According to vdW-DF-C09, trigonal intermetallic ZnNiBi2 [P-3m1] has an elastic Debye temperature of 215.3 K.
At the LDA level, ZnCd2Se2Te [P3m1] shows a theoretical smallest direct gap of 0.230 eV.
At the MACE-MPA-0 (machine-learned potential) level, a sheet of WMoS4 (+2% uniaxial strain along a shortest lattice vector) shows an energy relative to the unstrained cell of 5.086 meV/atom and a uniaxial stress, positive in tension of 2.701 N/m.
According to SevenNet-l3i5 (machine-learned potential), monoclinic MnCuV2O7 (manganese copper vanadium oxide) [C2] (remark: without LO-TO splitting) has a highest zone-center phonon of 866 cm-1.
At the LDA level, cubic intermetallic WRhCd2 [Fm-3m] shows a density of states within about 0.2 eV of the Fermi level of 1.986 states/eV per atom and a mean Fermi velocity of 1.536 10⁵ m/s.
At the PET-OMat-S (machine-learned potential) level, orthorhombic W2MoO9 (tungsten molybdenum oxide) [Cmmm] shows a volume of 15 Å³/atom.
At the PBEsol level, a sheet of VSe2 (-3% uniaxial strain along a shortest lattice vector) shows a density of states within about 0.2 eV of the Fermi level of 0.577 states/eV per atom, a spin polarisation near the Fermi level of -13.16 %, a largest spin moment on one atom of 0.537 μB, an energy relative to the unstrained cell of 7.084 meV/atom and a uniaxial stress, positive in tension of -2.384 N/m.
According to PBE+D3, LaGaO3 [Imma] (+1.5% uniaxial strain along [001]) has a volume of 12 Å³/atom. In experiments on unstrained LaGaO3 (Pnma), the volume is 11.78 Å³/atom (diffraction).
At the PBE level, monoclinic Ge3Ni2Ru2Si [Pm] shows a volume of 14 Å³/atom.
According to PBE, cotunnite-type CaH2 [Pnma] (-2.4% biaxial strain in the (010) plane) has a lattice constant a of 5.760 Å, a lattice constant b of 3.622 Å, a lattice constant c of 6.603 Å, a density of 2.030 g/cm³, a mean distance to the nearest neighbour of 2.259 Å and a shortest distance from Ca to its first shell of neighbours of 2.216 Å. Experimentally, CaH2 (Pnma) has a = 5.925, b = 3.581, c = 6.776 Å (diffraction, on the paper's own axes). Experimentally, unstrained CaH2 (distorted PbCl2 type, Pnma) has a density of 1.9 g/cm³.
At the revPBE level, hexagonal MnSe (manganese selenide) [P6_3/mmc] (external pressure of 16 GPa) (remark: not the ground state) shows a magnetic moment of 1.2 μB/atom.
According to HSE06, an isolated sheet of V2O5 (vanadium oxide) (uniaxial strain of +3% parallel to the shortest primitive vector) has a theoretical smallest direct gap of 3.930 eV.
At the PET-OMat-S (machine-learned potential) level, Al2PBi [R3m] shows a bulk modulus of 52 GPa.
At the LDA level, tetragonal Sr4Bi2O (strontium bismuth oxide) [I4/mmm] shows an elastic constant C33 of 85.93 GPa, an elastic constant C44 of 22.69 GPa, a Poisson's ratio (Hill average) of 0.241, a longitudinal speed of sound in a polycrystal of 3.752 km/s, a transverse speed of sound in a polycrystal of 2.191 km/s and an elastic Debye temperature of 233.9 K.
According to PET-OMat-S (machine-learned potential), tetragonal TiTaNb2N4 (titanium tantalum niobium nitride) [P4/mmm] (external pressure of 1.5 GPa) has a volume of 11 Å³/atom.
According to optB88-vdW, orthorhombic Ge5Si [Imm2] ((001) plane strained biaxially by +1%) has a theoretical band gap of 0.0 eV.